Crystal & Symmetry & System & Theory & Remark & Result & measured \\
\hline
cristobalite-type germania & P4_12_12 & (1 0 1) facet, 4.1 Å thick layer & SCAN+rVV10 & - & theoretical smallest direct gap 4.170 eV & bulk GeO2 (rutile, P42/mnm): optical gap = 5.35 eV (direct-allowed transition) \\
Pt2YSi & Pnma & (1 0 0) facet, 3.6 Å thick layer & r²SCAN+SOC & - & work function 4.13 eV & - \\
AgPtSc & P4/nmm & - & HSEsol+SOC & - & density of states within about 0.2 eV of the Fermi level 0.473 states/eV per atom & - \\
Al3AgTi2 & P3m1 & neutral Al antisite on the Ag site, 24-atom cell, chemical potentials of the pure elements & LAK & doubtful: it includes the strain energy of another functional's geometry & defect formation energy 0.14 eV & - \\
HfScN & P3m1 & (11-20) facet, 8.0 Å thick layer & vdW-DF-cx & - & work function 3.30 eV & - \\
YB2C2 & I4/mcm & - & PBEsol & - & density of states within about 0.2 eV of the Fermi level 0.171 states/eV per atom & - \\
HfVS4 & P-3m1 & Ga substituting for V, 1 in 6 & r²SCAN+D3(BJ) & - & density of states within about 0.4 eV of the Fermi level 0.275 states/eV per atom; spin polarisation near the Fermi level 87.51 %; net spin moment of the cell 4 μB; largest spin moment on one atom 1.364 μB & - \\
Ir2Nb & I4_1/amd & (0 0 1) facet, 12.0 Å thick layer & v2-sregTM & - & work function 4.95 eV & - \\
Zr8CO3 & C2/m & neutral C self-interstitial, 36-atom cell, chemical potentials of the pure elements & MACE-MPA-0 (machine-learned potential) & - & defect formation energy -1.13 eV & - \\
Ru2La2CGe2 & C2/m & Ca incorporated on the La sublattice, 1 in every 8 substituted & PET-MAD-S 1.6 (machine-learned potential) & - & substitution energy 0.46 eV & - \\
CuAg2Mg4 & R-3m & - & r²SCAN+rVV10 & - & density of states within about 0.4 eV of the Fermi level 0.307 states/eV per atom & - \\
GaZn2Hf2 & Cmmm & - & rev-vdW-DF2 & - & theoretical band gap 0.00 eV & - \\
LaRh2P2 & P3221 & neutral La-on-Rh antisite (site 2 of 2), 30-atom cell & PBEsol & - & density of states within about 0.4 eV of the Fermi level 0.531 states/eV per atom & - \\
PtY2Si & Amm2 & (0 1 0) facet, 5.9 Å thick layer & rev-vdW-DF2 & - & work function 3.79 eV & - \\
W5Ag2 & C2/m & (110) surface, 4.4 Å film & HSE06 & - & density of states within about 0.2 eV of the Fermi level 0.721 states/eV per atom & - \\
GaInS3 & P6_1 & Ru incorporated on the Ga sublattice, 1 in every 6 substituted & WC & - & theoretical widest gap near the Fermi level 0.500 eV; theoretical gap between filled and empty levels 0.000 eV & undoped GaInS3 (P61): band gap = 2.73 eV (imaging spectroscopic ellipsometry) \\
GaHg2AgSeS3 & Cm & - & r2SCAN & - & elastic Debye temperature 185.0 K & - \\
ZnAlMn2 & P4/mmm & - & rSCAN & - & density of states within about 0.4 eV of the Fermi level 0.493 states/eV per atom; spin polarisation near the Fermi level -39.08 %; largest spin moment on one atom 3.539 μB & - \\
LaO2 & P-1 & (010) surface, 12.7 Å film & r2SCAN & - & surface energy 0.73 J/m² & - \\
In6N5As & Cm & - & MS0 & - & theoretical gap between filled and empty levels 0.000 eV & - \\
Zn2Rh3Ba & P6/mmm & - & PBEsol & - & elastic constant C33 223.8 GPa; elastic constant C44 57.10 GPa; Poisson's ratio (Hill average) 0.320; longitudinal speed of sound in a polycrystal 4.610 km/s; transverse speed of sound in a polycrystal 2.372 km/s; elastic Debye temperature 304.0 K & - \\
Y8O3N3 & C222 & - & MACE-MPA-0 (machine-learned potential) & - & energy of formation -2.01 eV per atom & - \\
SrAuBi2 & P4/nmm & (100) surface, 9.5 Å film & r2SCAN & - & density of states within about 0.2 eV of the Fermi level 0.427 states/eV per atom & - \\
Ag4Ca2Ba2Te3SF4 & I4mm & - & HSE06 & - & theoretical band gap 1.99 eV & - \\